First-principles data

At the r²SCAN+SOC level, HfTaNbIr (F-43m) shows a ΔE_f of -0.49 eV/atom.

At the PET-OMat-S (machine-learned potential) level, AgAsO3 (R-3) shows a mean atomic volume of 12.5 Å3/atom. In experiments on AgAsO3 (Pca21), the volume is 13.57 Å³/atom (diffraction).

At the DFT (PBEsol) level, Y₂S₂Se (Immm, no. 71) ([010], [100] shear strain component = +4.5%) (remark: without LO-TO splitting) shows an ω_max(Γ) of 306 cm⁻¹.

At the BEEF-vdW level, Rb₂ZnO₂ (Ibam, no. 72) shows a mean atomic volume of 20.4 Å3/atom. Experiment gives Rb2ZnO2 (P21/c) a volume of 21.15 Å³/atom (diffraction).

According to PBEsol+DMFT, Sc7Ti (P-6m2) has a largest screened d-shell local moment in the paramagnetic phase of 0.545 μB, a largest instantaneous d-shell magnetic moment of 1.780 μB and a mass enhancement factor of 1.090.

At the DFT (PBEsol) level, CdAlInS₄ (I4̄, no. 82) shows an orientationally averaged effective hole mass (harmonic average) of 0.703 m_e, a polycrystalline shear modulus in the Voigt-Reuss-Hill approximation of 13.49 GPa, a VRH Young's modulus of 34.05 GPa, a highest Γ-point phonon frequency of the simulation cell of 433.3 cm⁻¹, a ΔE_mix vs. I4/m CdIn₂S₄ and I4/m CdAl₂S₄ of 3.104 meV per atom and a ν (Hill average) of 0.262.

According to DFT (r2SCAN), LuTi2TaO8 (I-4m2) (remark: without LO-TO splitting) has an ω_max(Γ) of 915 cm⁻¹.

At the TASK level, Ba5Sb2OSe (P4/mmm) shows an average electron effective mass of 0.31 m_e.

According to DFT (PBEsol), ordered RbNa₀.₅Li₀.₅ZnSe₂ (C222, no. 21) has a ΔE_f of -0.98 eV/atom.

At the EAM (force field) level, TiMoCu (P4/nmm, no. 129) (under biaxial strain of -0.75% in the (100) plane) shows a mean atomic volume of 15.1 Å3/atom.

According to Stillinger-Weber (force field), ordered Hg₀.₅Zn₀.₅S (Pna2₁, no. 33) (under biaxial strain of -1% in the (001) plane) (remark: without LO-TO splitting) has an ω_max(Γ) of 449 cm⁻¹.

According to DFT (r2SCAN), Mg4GeSe3S2 (Cm) has a mean atomic volume of 19.9 Å3/atom.